compound & space group & theory & result & measured \\
\hline
WO$_2$ (tungsten(IV) oxide) & Pnma & r2SCAN+U & calculated least direct gap 1.06 eV & - \\
H$_2$O$_{14}$PdS$_4$ & P2$_1$/c & HSE & calculated least direct gap 4.28 eV & - \\
FeO$_3$V & R32 & HSE & calculated least direct gap 2.03 eV; density 5.10 g/cm³ & - \\
ordered In$_{0.5}$Ga$_{1.5}$O$_3$ & R3 & r²SCAN & calculated least direct gap 3.05 eV & In0.5Ga1.5O3 (alloy, monoclinic beta-Ga2O3 type (dominant), C2/m): band gap = 4.55 eV (film) \\
SrNbVO6 & P212121 & r2SCAN+rVV10 & calculated least direct gap 3.28 eV & - \\
LiBaInP2 & Pmc21 & HSEsol & calculated least direct gap 1.21 eV; calculated band gap with spin-orbit coupling 1.19 eV; density 4.61 g/cm³; energy above competing phases 32 meV/atom & - \\
O$_3$SrTc & C2/m & HSE & calculated least direct gap 1.58 eV & - \\
B$_2$O$_2$S & P$\bar{1}$ & r2SCAN+rVV10 & calculated least direct gap 4.14 eV & - \\
RuO$_3$ (ruthenium(VI) oxide) & P2$_1$ & HSE06+D3 & calculated least direct gap 1.75 eV; density 4.41 g/cm³ & - \\
Mn2MoF7 & C2221 & r2SCAN+U & calculated least direct gap 3.90 eV; calculated band gap with spin-orbit coupling 3.86 eV & - \\
ilmenite silver metaantimonate & - & r2SCANh & calculated least direct gap 1.65 eV; calculated band gap with spin-orbit coupling 1.58 eV; density 6.72 g/cm³; energy above competing phases 25 meV/atom & band gap = 2.5 eV (ilmenite, ceramic, 300 K, spectroscopic ellipsometry); AgSbO3 (Fd-3m): optical gap = 2.3 eV (at room temperature, by spectroscopic ellipsometry, on a polished pressed pellet) \\
GaLaMg$_2$O$_5$ & P$\bar{1}$ & r²SCAN & calculated least direct gap 3.80 eV & - \\
GeO$_3$Ti & R$\bar{3}$ & HSE & calculated least direct gap 2.40 eV; calculated band gap with spin-orbit coupling 1.91 eV & - \\
AlCo$_2$InO$_6$ & P2$_1$2$_1$2$_1$ & r2SCAN+U & calculated least direct gap 2.73 eV & - \\
zircon-type LuPO4 & I41/amd & r²SCAN & calculated least direct gap 6.87 eV & band gap = 8.27 eV (approximate) \\
AlCrCu$_2$O$_4$ & P$\bar{3}$m1 & r2SCAN+U & calculated least direct gap 2.65 eV & AlCrCu2O4 (alloy, R-3m): smallest direct gap = 3.17 eV (film, transmittance) \\